LiSrAl₃N₄ (P-1), geometry optimized with r2SCAN | G₀W₀@r2SCAN | calculated band gap 4.78 eV [measured: optical gap 4.7 eV]
gurimite (Ba₃V₂O₈) | revPBE | calculated band gap 3.68 eV [measured: optical gap 4.0 eV (rhombohedral, fundamental absorption boundary, optical absorption)]
pyrite-type PtSb₂ | SCAN | calculated band gap 0.00 eV [measured: band gap 0.07 eV (295 K)]
AlI₃ (P2₁/c) | PBE0 | calculated band gap 5.13 eV
HgCr2S4 (Fd-3m), on the r2SCAN structure | G₀W₀@HSE06 with spin-orbit coupling | calculated band gap 1.41 eV [measured: optical gap 1.4 eV (optical absorption edge)]
Sb2O3 (Fd-3m) | B3LYP | calculated band gap 5.06 eV [measured: band gap 4.2 eV (senarmontite)]
ErCl₃ (C2/m) | HSE (remark: 4f levels left out) | calculated band gap 6.66 eV
Y₂Mo₄O₁₅ (P2₁/c), geometry optimized with r2SCAN | LAK | calculated band gap 3.82 eV [measured: optical gap 3.5 eV (roughly, from a Tauc plot for an indirect gap, at an unstated temperature, by diffuse reflectance, on a powder)]
KIn(TeO₃)₂ (Pnma), geometry optimized with r2SCAN | r2SCAN0 | calculated band gap 5.06 eV
tetragonal Cd₃P₂ | SCAN | calculated band gap 0.31 eV [measured: band gap 0.5 eV]
defect chalcopyrite HgGa2Se4 (I-4) | HSE | calculated band gap 1.86 eV [measured: band gap 1.95 eV (300 K, unpolarized, optical absorption)]
NiPS3 (C2/m), on the r2SCAN+rVV10 structure | HSE | calculated band gap 2.94 eV [measured: band gap 1.6 eV]